Simulation summary

MACE-MPA-0 (machine-learned potential) gives Sr₂ZrTiO₆ (No. 6) an isotropic aggregate V_S of 2.500 km/s and a Debye temperature from elastic wave velocities of 319.0 K.
HSE03 gives PtRh₂Cd (No. 65) (fixed PtRh₂Zn cell) a DOS within ~0.2 eV of E_F of 0.613 states/eV per atom and an average Fermi velocity of 5.864 10⁵ m/s.
SCAN0 gives rhombohedral BaTiO₃ (P = 15 GPa) a theoretical minimum direct band gap of 4.476 eV. In the lab, BaTiO3 (P4mm) at ambient pressure shows a smallest direct gap of 3.05 eV (298 K, optical absorption).
r2SCAN meta-GGA gives TiAgZnAl (No. 47) a D_calc of 6.534 g/cm^3, an average nearest-neighbor distance of 2.763 Å, a unit-cell parameter a of 3.753 Å, a cell parameter along the b axis of 4.057 Å, a cell parameter along the c axis of 4.141 Å and a mean distance between the silver site and the 12 closest atoms of 2.819 Å.
vdW-DF2 predicts that CaAuO2 (C2/m) has an E_f of -2.0 eV atom⁻¹.
r2SCAN meta-GGA predicts that ZrTi2CdIn2 (I4/mmm) (on the lattice of ZrTi2ZnIn2) has a DOS within ~0.4 eV of E_F of 0.787 states/eV per atom.
HSE06+D3(BJ) gives SbS (No. 164) a volume of 24 A^3/atom.
r2SCAN meta-GGA predicts that ZnHg₄Se₄Te (No. 119) (remark: without LO-TO splitting) has an ω_max(Γ) of 191 cm⁻¹.
vdW-DF-cx predicts that CaAuF5 (P-1) has a theoretical minimum direct band gap of 2.497 eV.
PBEsol+SOC predicts that ZnMnSn (No. 129) (remark: not the ground state) has a net spin moment of 1.0 μB per atom.
PET-OMat-S (machine-learned potential) predicts that CoPd5 (P-62m) (+2.25% biaxial strain in the (10-10) plane, other dimensions held) has a lowest zone-center optical phonon frequency (negative if imaginary) of 80.08 cm⁻¹.
HISS gives zinc-blende InSb (uniaxial [110] strain of -1%) a volume of 34 A^3/atom. When unstrained InSb (F-43m) is measured, the volume is 33.85 Å³/atom (diffraction).
DFT (PBEsol) predicts that SrAuZn2Sn (I4mm) has a DOS within ~0.2 eV of E_F of 0.366 states/eV per atom.
DFT (PBEsol) gives Sr₂Ni₃ (No. 71) an electron-phonon resistivity at 300 K of 22 micro-ohm cm.
r2SCAN meta-GGA gives Nb2WTiC4 (Cm) a mean distance between the titanium site and the 6 closest atoms of 2.249 Å.
r2SCAN meta-GGA predicts that L12 VPd₃ (+0.8% biaxial strain parallel to (111)) (remark: not the ground state) has a lowest zone-center optical phonon frequency (negative if imaginary) of 127.4 cm⁻¹.
DD-r²SCANH predicts that wurtzite BP has a theoretical band gap of 1.8 eV. When BP (F-43m) is measured, the band gap is 2.0 eV (300 K).
HSE06 hybrid DFT predicts that Zr₃Ti₃MgSe₂ (No. 189) has a theoretical band gap of 0.0 eV.
r²SCAN+rVV10 gives MoO₂I₂ (No. 15) (P = 4 GPa) a volume of 23 A^3/atom.
rSCAN gives NbIrSi (No. 216) (fixed NbCoSi cell) a theoretical minimum direct band gap of 0.864 eV.
r2SCAN meta-GGA predicts that ZrTaAlC (No. 186) has an E_f of -0.7 eV atom⁻¹.
DFT-LDA predicts that NiSnF₆ (No. 148) (uniaxial [0001] strain of -1%) has a volume of 12 A^3/atom. In the lab, unstrained NiSnF6 (R-3) shows a volume of 13.18 Å³/atom (diffraction).
DFT (PBEsol) predicts that YRu₆P₄ (No. 187) (remark: without LO-TO splitting) has an ω_max(Γ) of 427 cm⁻¹.
r2SCAN meta-GGA gives YTlSSe (No. 187) (uniaxial [0001] strain of -2.4%) (remark: without LO-TO splitting) an ω_max(Γ) of 283 cm⁻¹.